In2Al2AsSb3 [Pmm2] by PBE => mass per unit volume 4.790 g/cm^3, mean distance to the closest neighbouring atom 2.664 Å, a 4.445 Å, b 8.943 Å, unit-cell edge length c 6.312 Å, average distance from the As site to its 4 nearest neighbors 2.630 Å
CaSrZr2O6 [P4/mmm] by r2SCAN => mass per unit volume 4.788 g/cm^3, mean distance to the closest neighbouring atom 2.230 Å, a 4.130 Å, unit-cell edge length c 8.258 Å, average distance from the Ca site to its 12 nearest neighbors 2.904 Å
Ge3HfO8 [No. 12] by r2SCAN => mass per unit volume 7.190 g/cm^3, mean distance to the closest neighbouring atom 1.908 Å, a 8.971 Å, b 5.971 Å, unit-cell edge length c 4.523 Å, angle β between the conventional lattice vectors a and c 91.06 degrees
rhombohedral LaNiO3 by PBE => mass per unit volume 7.104 g/cm^3, mean distance to the closest neighbouring atom 2.051 Å, a 5.508 Å, unit-cell edge length c 13.11 Å, average distance from the Ni site to its 6 nearest neighbors 1.955 Å; vs experimental value: density = 7.219 g/cm³ (rhombohedral), a = 5.452, c = 13.157 Å (295 K, X-ray powder diffraction)
ScTaCl8 (scandium tantalum chloride) [No. 3] by PBE+D3(BJ) => mass per unit volume 3.221 g/cm^3, mean distance to the closest neighbouring atom 2.342 Å, a 6.113 Å, b 7.252 Å, unit-cell edge length c 6.209 Å, angle β between the conventional lattice vectors a and c 107.4 degrees
CaMnO3 (calcium manganese oxide) [No. 148] by PBEsol => mass per unit volume 4.190 g/cm^3, mean distance to the closest neighbouring atom 1.968 Å, a 5.143 Å, unit-cell edge length c 14.85 Å, average distance from the Ca site to its 6 nearest neighbors 2.336 Å
cubic perovskite SrSnO3 by PBE => mass per unit volume 6.066 g/cm^3, mean distance to the closest neighbouring atom 2.227 Å, a 4.114 Å, average distance from the Sr site to its 12 nearest neighbors 2.909 Å; vs experimental value: SrSnO3 (perovskite, Pnma): density = 6.434 g/cm³ (from unit-cell volume)
B2NSb [No. 187] by rev-vdW-DF2 => mass per unit volume 4.157 g/cm^3, mean distance to the closest neighbouring atom 1.944 Å, a 3.367 Å, average distance from the Sb site to its 3 nearest neighbors 1.944 Å
Ba2GaTaO6 (barium gallium tantalum oxide) [No. 225] by PBEsol => mass per unit volume 7.960 g/cm^3, mean distance to the closest neighbouring atom 2.167 Å, a 8.034 Å, average distance from the Ba site to its 12 nearest neighbors 2.840 Å
Ba4Cu2O3Se3 [No. 8] by PBE => mass per unit volume 5.464 g/cm^3, mean distance to the closest neighbouring atom 2.352 Å, a 16.73 Å, b 4.021 Å, unit-cell edge length c 9.197 Å, angle β between the conventional lattice vectors a and c 109.2 degrees
ordered TaGe0.5Si1.5 [No. 5] by PBEsol => mass per unit volume 9.716 g/cm^3, mean distance to the closest neighbouring atom 2.557 Å, a 4.810 Å, b 8.488 Å, unit-cell edge length c 4.965 Å, angle β between the conventional lattice vectors a and c 119.0 degrees
intermetallic Cd2AgIn [No. 216] by PBEsol => mass per unit volume 8.933 g/cm^3, mean distance to the closest neighbouring atom 3.001 Å, a 6.930 Å, average distance from the Cd site to its 8 nearest neighbors 3.001 Å
calcite-type AlBO3 by PBE => mass per unit volume 3.493 g/cm^3, mean distance to the closest neighbouring atom 1.498 Å, a 4.505 Å, unit-cell edge length c 13.92 Å, average distance from the Al site to its 6 nearest neighbors 1.946 Å; vs experimental value: a = 4.464, c = 13.745 Å (diffraction)
NbN [Fm-3m] by PBE => mass per unit volume 8.226 g/cm^3, mean distance to the closest neighbouring atom 2.210 Å, a 4.420 Å, closest interatomic contact involving niobium 2.210 Å; vs experimental value: density = 8.47 g/cm³ (δ, cubic, B1 (rock-salt), calculated from X-ray lattice constants), a = 4.4 Å (fcc)
HfSi5C6 [No. 156] by r2SCAN => mass per unit volume 4.830 g/cm^3, mean distance to the closest neighbouring atom 1.911 Å, a 3.143 Å, unit-cell edge length c 15.71 Å, average distance from the Hf site to its 4 nearest neighbors 2.101 Å
AsPTe3 [No. 12] by PBE+D3(BJ) => mass per unit volume 6.189 g/cm^3, mean distance to the closest neighbouring atom 2.686 Å, a 14.03 Å, b 3.944 Å, unit-cell edge length c 9.514 Å, angle β between the conventional lattice vectors a and c 95.03 degrees
intermetallic AlCu [No. 129] by PBEsol => mass per unit volume 5.654 g/cm^3, mean distance to the closest neighbouring atom 2.516 Å, a 3.197 Å, unit-cell edge length c 5.202 Å, closest interatomic contact involving copper 2.516 Å; vs experimental value: AlCu (body-centered orthorhombic): density = 5.13 g/cm³
Cu2O (copper oxide) [No. 224] by PBEsol => mass per unit volume 6.322 g/cm^3, mean distance to the closest neighbouring atom 1.827 Å, a 4.220 Å, average distance from the Cu site to its 2 nearest neighbors 1.827 Å; vs experimental value: density = 6.1047 g/cm³ (cuprite, 299 K, X-ray density), a = 4.27 Å (cuprite, 299 K)
MoV3Se8 (molybdenum vanadium selenide) [No. 12] by r2SCAN => mass per unit volume 6.099 g/cm^3, mean distance to the closest neighbouring atom 2.507 Å, a 10.91 Å, b 6.965 Å, unit-cell edge length c 6.311 Å, angle β between the conventional lattice vectors a and c 90.25 degrees
TiPdGe (titanium palladium germanide) [No. 129] by r2SCAN => mass per unit volume 7.879 g/cm^3, mean distance to the closest neighbouring atom 2.590 Å, a 3.780 Å, unit-cell edge length c 6.694 Å, average distance from the Ti site to its 12 nearest neighbors 2.761 Å
Li2TaNbO6 [R3], R3 order with 54% unlike pairs by PBEsol => mass per unit volume 5.308 g/cm^3, mean distance to the closest neighbouring atom 1.924 Å
intermetallic NiZn4 [No. 229] by PBEsol => mass per unit volume 6.612 g/cm^3, mean distance to the closest neighbouring atom 2.355 Å, a 5.438 Å, average distance from the Zn site to its 2 nearest neighbors 2.355 Å
CdCoC2S6 [R-3] by PBE => mass per unit volume 3.709 g/cm^3, mean distance to the closest neighbouring atom 1.877 Å, a 5.698 Å, unit-cell edge length c 18.52 Å, average distance from the Co site to its 6 nearest neighbors 2.324 Å
CdCu5O6 [Cm] by LDA => mass per unit volume 6.464 g/cm^3, mean distance to the closest neighbouring atom 1.923 Å, a 15.87 Å, b 3.278 Å, unit-cell edge length c 5.322 Å, angle β between the conventional lattice vectors a and c 102.5 degrees
BiRuO3 (bismuth ruthenium oxide) [No. 161] by PBE => mass per unit volume 9.656 g/cm^3, mean distance to the closest neighbouring atom 2.126 Å, a 5.786 Å, unit-cell edge length c 12.74 Å, average distance from the Ru site to its 6 nearest neighbors 2.070 Å
PbZnSeTe [No. 156] by LDA => mass per unit volume 6.608 g/cm^3, mean distance to the closest neighbouring atom 2.620 Å, a 4.045 Å, unit-cell edge length c 8.500 Å, average distance from the Zn site to its 4 nearest neighbors 2.489 Å
ordered PtSi0.25Ge0.75 [No. 6] by PBEsol => mass per unit volume 13.43 g/cm^3, mean distance to the closest neighbouring atom 2.464 Å, a 5.705 Å, b 3.681 Å, unit-cell edge length c 6.040 Å, angle β between the conventional lattice vectors a and c 90.17 degrees
ordered In0.25Ga0.375Sc0.375N [No. 6] by r2SCAN => mass per unit volume 5.255 g/cm^3, mean distance to the closest neighbouring atom 2.016 Å, a 5.984 Å, b 3.408 Å, unit-cell edge length c 10.62 Å, angle β between the conventional lattice vectors a and c 90.35 degrees
BaPbSn2O6 [P4/mmm] by r2SCAN => mass per unit volume 8.146 g/cm^3, mean distance to the closest neighbouring atom 2.216 Å, a 4.105 Å, unit-cell edge length c 8.201 Å, average distance from the Pb site to its 12 nearest neighbors 2.890 Å
HfSiO4 [No. 216] by PBE => mass per unit volume 3.151 g/cm^3, mean distance to the closest neighbouring atom 1.693 Å, a 8.293 Å, average distance from the Hf site to its 4 nearest neighbors 1.949 Å; vs experimental value: HfSiO4 (hafnon, zircon type, I41/amd): density = 6.976 g/cm³ (from X-ray cell)
TlScZr2O6 (thallium scandium zirconium oxide) [No. 38] by PBEsol => mass per unit volume 4.582 g/cm^3, mean distance to the closest neighbouring atom 2.021 Å, a 7.280 Å, b 6.022 Å, unit-cell edge length c 8.726 Å, average distance from the Sc site to its 5 nearest neighbors 2.054 Å
Ge11C [Cm] by r2SCAN => mass per unit volume 5.389 g/cm^3, mean distance to the closest neighbouring atom 2.301 Å, a 16.93 Å, b 3.892 Å, unit-cell edge length c 7.791 Å, angle β between the conventional lattice vectors a and c 103.2 degrees